Calculated properties

| Crystal | Space group | Case | Method | Result | experiment |
|---|---|---|---|---|---|
| GaCuBTe4 | #82 | - | AM05 | N(E) within ~0.2 eV of E_F 0.381 states/eV per atom; VRH shear modulus G 19.67 GPa; E_VRH 50.71 GPa; single-crystal elastic constant C11 64.95 GPa; single-crystal elastic constant C12 41.44 GPa; single-crystal elastic constant C13 25.69 GPa | - |
| hexagonal trisodium antimonide | #194 | +1% strain applied along the [1-100] axis | DFT-r2SCAN | mean atomic volume 29.2 Å^3/atom | unstrained Na3Sb (P63/mmc): volume 29.48 Å³/atom (diffraction) |